Simulation summary

We ran DFT-PBE on ZrCrSi (space group Pnma) and found that its unit-cell edge length a is 6.760 Å, its b lattice parameter is 3.497 Å and its lattice parameter c is 7.910 Å.

We ran mBJ on SnGe2SiO8 (space group #44) and found that its electron band mass is 0.32 m0.

When TiMoCo4 (space group #187) (+1.2% [0001]/[1-100] shear strain) is calculated with DFT-PBE, the magnetic moment is 0.43 μ_B/atom.

When a two-dimensional crystal of WMoSe4 is calculated with DFT-PBE, the VBM depth below vacuum is 5.22 eV.

When CdZnS2 (space group P3m1) is calculated with GLLB-SC, the directional harmonic mean hole mass ⟨1/m_h*⟩⁻¹ is 0.486 m0.

We ran PET-OMAD-S (machine-learned potential) on paraelectric LiNbO3 (space group R-3c) (-1.5% biaxial strain in the (0001) plane) and found that its strain energy per atom is 4.018 meV atom⁻¹ and its mean biaxial stress (tension positive) is -4.152 GPa.

We ran DFT-PBE on Na2GeSnO4 (space group #187) and found that its D(E) averaged from about 0.2 eV below to about 0.2 eV above E_F is 0.035 states/eV per atom.

When PtOSe (space group P3m1) is calculated with LAK (remark: doubtful: it includes the strain energy of another functional's geometry), the ΔE_f is -0.43 eV per atom.

We ran HSE06@PBE on Tl9Sb2AsS9 (space group #156) and found that its theoretical electronic band gap is 2.10 eV.

When W2MoSi6 (space group #21) ((001) biaxial strain, ε = +1%) is calculated with PET-OMAD-S (machine-learned potential), the average volume per atom is 13.4 Å³/atom.

We ran MACE-MPA-0 (machine-learned potential) on Hg4Zn4S5Se3 (space group Cm) (+2% uniaxial strain along [100]) and found that its strain energy per atom is 1.834 meV atom⁻¹ and its uniaxial normal stress (compression negative) is 1.202 GPa.

When CdSe (space group #216) (in the unit cell of CdS) is calculated with GW (G0W0@PBEsol), the theoretical lowest direct band-gap energy E_dir is 1.493 eV. In the lab, unstrained CdSe (sphalerite, F-43m) shows a band gap of 1.7 eV (300 K, direct).

When a two-dimensional crystal of MoCl3 (under an in-plane biaxial strain of +3.6%) is calculated with DFT-PBEsol, the magnetic moment is 0.25 μ_B/atom.

We ran DFT-PBE on Ba3ZrTi2O9 (space group #25) (uniaxially strained by -2.4% along [010], zero transverse strain) and found that its theoretical electronic band gap is 2.18 eV.

When InGaAlN3 (space group #156) (at a pressure of 1.5 GPa) is calculated with HSE06@PBE, the theoretical lowest direct band-gap energy E_dir is 1.911 eV.

When Au2S (space group #224) is calculated with PET-MAD-S 1.6 (machine-learned potential), the ΔE_f is -0.11 eV per atom.

When Ti2NbS2Se4 (space group #156) (in the unit cell of Ti2VS2Se4) is calculated with rev-vdW-DF2, the average distance from each atom to its closest neighbor is 2.503 Å and the ⟨d⟩ from the Nb site to its 6 NNs is 2.544 Å.

When LiCrAsBr (space group #156) is calculated with DFT-PBE, the magnetic moment is 0.75 μ_B/atom.

We ran DFT-PBE on wurtzite ZnSe (space group P63mc) (-0.75% biaxial strain in the (0001) plane) and found that its average volume per atom is 24.0 Å³/atom. As measured, unstrained ZnSe (P63mc) has a volume of 22.39 Å³/atom (diffraction).

When WVO4 (space group #51) (uniaxially strained by +1% along [100], zero transverse strain) is calculated with DFT-PBE, the D(E) averaged from about 0.4 eV below to about 0.4 eV above E_F is 0.522 states/eV per atom, the DOS spin polarization near E_F is 31.42 %, the largest on-site spin moment is 1.425 Bohr magnetons, the strain energy per atom is 0.526 meV atom⁻¹ and the uniaxial normal stress (compression negative) is 1.146 GPa.

We ran DFT-PBEsol on PbSnHfZrO6 (space group #216) (in the unit cell of PbSnHfTiO6) and found that its theoretical lowest direct band-gap energy E_dir is 1.925 eV.

We ran PET-OMat-S (machine-learned potential) on VMoGeSi3 (space group #38) and found that its ΔE_f is -0.34 eV per atom.

When PbHg2S2Se (space group #156) is calculated with DFT-r2SCAN, the theoretical electronic band gap is 0.47 eV.

When BaSrGa4Te8 (space group #5) is calculated with DFT-PBEsol, the average volume per atom is 32.6 Å³/atom.

We ran DFT-PBE on SnGe4 (space group R3m) (remark: without LO-TO splitting) and found that its maximum zone-center phonon frequency (no LO-TO splitting) is 256 cm^-1.

When Sc4HgPb (space group #187) is calculated with DFT-PBEsol, the ΔE_f is -0.42 eV per atom.

When fluorite-type SiO2 (space group #225) is calculated with non-SCC DFTB (tight binding), the total energy with respect to the P213 structure is 1587 meV atom⁻¹.

When WMoN2 (space group Pmma) (+2.4% biaxial strain in the (010) plane, other dimensions held) is calculated with DFT-PBE, the theoretical electronic band gap is 0.00 eV.

When Li5CdAg6Sn4 (space group #42) (uniaxial strain ε = -3% along [001]) is calculated with DFT-PBE, the unit-cell edge length a is 9.564 Å, the b lattice parameter is 12.31 Å, the lattice parameter c is 10.17 Å, the mass per unit volume is 7.038 g cm⁻³, the average distance from each atom to its closest neighbor is 2.905 Å and the min. Ag–1NN distance is 2.891 Å.

When Sm2Hf2O7 (space group Fd-3m) is calculated with B3LYP+D3(BJ)-ATM, the magnetic moment is 0.91 μ_B/atom.

When a two-dimensional crystal of BiSbSeTe2 (under an in-plane biaxial strain of -3%) is calculated with DFT-PBE (remark: doubtful), the VBM depth below vacuum is 4.94 eV.

When ZrAl8 (space group I4/mmm) (on the lattice of ZrGa8) is calculated with DFT (LDA), the D(E) averaged from about 0.2 eV below to about 0.2 eV above E_F is 0.494 states/eV per atom.